crystal & symmetry & system & functional & remark & result & measured \\
\hline
Al3As2Sb & P31m & - & DFT (PBEsol) & - & formation energy -0.30 eV/atom & - \\
Cd3ZnO4 & Pm & +1.8% shear strain between [001] and [010] & SOGGA11-X & - & calculated band gap 3.19 eV & unstrained Cd3ZnO4 (alloy, Fm-3m): optical gap 2.8 eV \\
Ga3AlNAs3 & Pmm2 & - & vdW-DF3-opt1 & - & density of states within about 0.2 eV of the Fermi level 0.034 states/eV per atom & - \\
BeCdGe2As4 & I-42m & - & HSE06 hybrid DFT & doubtful: the gap is so narrow that the bands may be inverted & electron effective mass 0.13 m_e & - \\
Cd4MgSe2Te3 & Imm2 & - & HSE06 hybrid DFT & - & formation energy -0.75 eV/atom & - \\
SnCdSe2 & Pmmn & - & HSE06 hybrid DFT & doubtful: it includes the strain energy of another functional's geometry & formation energy -0.46 eV/atom & - \\
Y4CuZn & P4/mmm & - & r2SCAN meta-GGA & - & formation energy -0.19 eV/atom & - \\
Hf2Au3Zn & P4mm & - & DFT-LDA & - & density of states within about 0.2 eV of the Fermi level 0.671 states/eV per atom & - \\
LaPt2Ge2 & I4/mmm & - & DFT-LDA & - & density of states within about 0.2 eV of the Fermi level 0.621 states/eV per atom & - \\
TiIrGe & P-6m2 & - & MS-B86bl & - & formation energy -0.78 eV/atom & - \\
Li6PN & P-3m1 & superlattice with a 2 + 2 repeat & PET-OMat-S+D3(BJ) (machine-learned potential) & - & formation energy -0.60 eV/atom & - \\
NaAgLiSb & P63mc & +1% biaxial strain in the (0001) plane & DFT (PBEsol) & without LO-TO splitting & highest zone-center phonon 319 cm-1 & - \\
Ba3Sc2O7 & I4/mmm & - & DFT (PBEsol) & - & bulk modulus 108 GPa & - \\
SrRh2Zn & R-3m & - & optPBE-vdW & - & density of states within about 0.2 eV of the Fermi level 0.833 states/eV per atom; mean Fermi velocity 2.005 10⁵ m/s; shear modulus (Hill average) 28.62 GPa; Young's modulus (Hill average) 75.77 GPa; elastic constant C11 185.0 GPa; elastic constant C12 75.80 GPa & - \\
Cd4HgSeTe4 & I-4 & -1.2% strain applied along the [110] axis & Stillinger-Weber (force field) & - & volume 32.4 Å³/atom & - \\
Mg2YSi2 & P4/mmm & (001) biaxial strain, ε = -0.8% & DFT (PBEsol) & without LO-TO splitting & highest zone-center phonon 481 cm-1 & - \\
VP2 & P6/mmm & - & DFT (PBEsol) & - & density of states within about 0.2 eV of the Fermi level 0.837 states/eV per atom; mean Fermi velocity 4.733 10⁵ m/s & - \\
TaW3Mo4 & Pmmm & - & HSE06 hybrid DFT & - & volume 15.8 Å³/atom & - \\
ZrAl3-type Pd3In & I4/mmm & (100) biaxial strain, ε = +2% & r2SCAN meta-GGA & - & lattice constant c 15.61 Å; density 11.12 g/cm³; mean distance to the nearest neighbour 2.784 Å; shortest distance from In to its first shell of neighbours 2.778 Å; longest distance from In to its first shell of neighbours 2.883 Å; strain normal to the (100) plane -2.538 % & - \\
RbLi2AsBr6 & R-3 & - & r2SCAN meta-GGA & - & static dielectric constant 11.3 & - \\
MnFe2In & Fm-3m & - & DFT (PBEsol) & - & magnetic moment 0.52 μB/atom & - \\
YGaN2 & R3m & in the ScGaN2 lattice & PET-OMat-S (machine-learned potential) & - & lowest optical phonon at the zone centre (negative if imaginary) -49.76 cm⁻¹ & - \\
SnGe3Si6 & R3m & (0001) biaxial strain, ε = -1.2% & MACE-MPA-0 (machine-learned potential) & without LO-TO splitting & highest zone-center phonon 407 cm-1 & - \\
AgAl7 & P4/mmm & - & r2SCAN-L & doubtful & density of states within about 0.2 eV of the Fermi level 0.367 states/eV per atom & - \\